{"formula": "Pd4Cd3Al", "sg": "I4/mmm", "xc": "HSE06 hybrid DFT", "calculated energy band gap [eV]": 0.0}
{"formula": "C2N2S2Se", "sg": "Pnma", "case": "+3.6% biaxial strain in the (001) plane, other dimensions held", "xc": "r²SCAN+D3(BJ)-ATM", "calculated energy band gap [eV]": 2.4}
{"formula": "NbS3-I", "xc": "HSE06+D3(BJ)", "calculated energy band gap [eV]": 1.1, "experimental value": "band gap = 1.0 eV (photoconduction edge)"}
{"formula": "PbSnS2", "sg": "Amm2", "case": "(001) biaxial strain, ε∥ = +1%, ε⊥ = 0", "xc": "HSE06 hybrid DFT", "calculated energy band gap [eV]": 1.2, "experimental value": "unstrained PbSnS2 (Pnma): optical gap = 1.05 eV"}
{"formula": "Ag4InSn2Sb", "sg": "Pmm2", "xc": "HSE06 hybrid DFT", "calculated energy band gap [eV]": 0.0}
{"formula": "ScTi5N6", "sg": "C2/m", "case": "under 4 GPa pressure", "xc": "mTASK", "calculated energy band gap [eV]": 0.0}
{"formula": "BaLaAgS3", "sg": "Cmcm", "xc": "B3LYP", "calculated energy band gap [eV]": 3.2}
{"formula": "WTiMoS6", "sg": "P3m1", "xc": "HSE06+D3(BJ)", "calculated energy band gap [eV]": 0.0}
{"formula": "VPSe", "sg": "Immm", "case": "biaxial ε∥ = +2.25%, (001) plane", "xc": "PBEsol+DMFT", "calculated energy band gap [eV]": 0.0}
{"formula": "Al3BAs3Sb", "sg": "Amm2", "case": "on the lattice of Al3BP3Sb", "xc": "OFR2", "calculated energy band gap [eV]": 0.8}
{"formula": "Na3Sc3Ga2N6", "sg": "P-6", "case": "biaxial ε∥ = -0.8%, (0001) plane", "xc": "HSE06 hybrid DFT", "calculated energy band gap [eV]": 0.8}
{"formula": "SnAu2SbBi2", "sg": "Cm", "xc": "HSE06 hybrid DFT", "remark": "doubtful: it relaxed to a cell whose proportions differ from the given one's by over 8%", "calculated energy band gap [eV]": 0.0}
{"formula": "Ag9Cu", "sg": "P4/m", "xc": "HSE06 hybrid DFT", "calculated energy band gap [eV]": 0.0}
{"formula": "Sc2O3", "sg": "Pbca", "xc": "HSE06 hybrid DFT", "calculated energy band gap [eV]": 5.7, "experimental value": "Sc2O3 (Ia-3): band gap = 5.9 eV (single crystal)"}
{"formula": "AsOF", "sg": "P21", "case": "biaxial ε∥ = -1%, (010) plane", "xc": "rev-vdW-DF2", "calculated energy band gap [eV]": 3.7}
{"formula": "Hf3CoNi2Si3", "sg": "P3m1", "case": "+4.5% strain along [0001], no Poisson relaxation", "xc": "MS1", "calculated energy band gap [eV]": 0.0}
{"formula": "In4Pd6SnPb", "sg": "C2/m", "case": "(100) biaxial strain, ε∥ = +1%, ε⊥ = 0", "xc": "HSE06 hybrid DFT", "calculated energy band gap [eV]": 0.0}
{"formula": "NbW3SSe7", "sg": "P3m1", "case": "under 4.5 GPa pressure", "xc": "HSE06+D3(BJ)", "calculated energy band gap [eV]": 0.0}
{"formula": "CaSbO3", "sg": "R-3", "xc": "N12", "calculated energy band gap [eV]": 0.0}
{"formula": "RbRuO3", "sg": "P21/c", "case": "in the KRuO3 lattice", "xc": "HSE06 hybrid DFT", "remark": "doubtful", "calculated energy band gap [eV]": 2.2}
{"formula": "RuAg", "sg": "Pm-3m", "xc": "DFT (PBEsol)", "calculated energy band gap [eV]": 0.0}
{"formula": "Ti4Ru6Bi2SbAs", "sg": "Cm", "case": "biaxial ε∥ = -2%, (001) plane", "xc": "HSE06 hybrid DFT", "calculated energy band gap [eV]": 0.7}
{"formula": "HfPd2In", "sg": "P4/mmm", "case": "biaxial ε∥ = +0.8%, (001) plane", "xc": "DFT (PBEsol)", "calculated energy band gap [eV]": 0.0, "experimental value": "unstrained HfPd2In (Heusler, Fm-3m): band gap = 0 eV (a metal, no gap)"}
{"formula": "Zr2Ta2Se7Te", "sg": "Pm", "xc": "DFT-LDA", "calculated energy band gap [eV]": 0.0}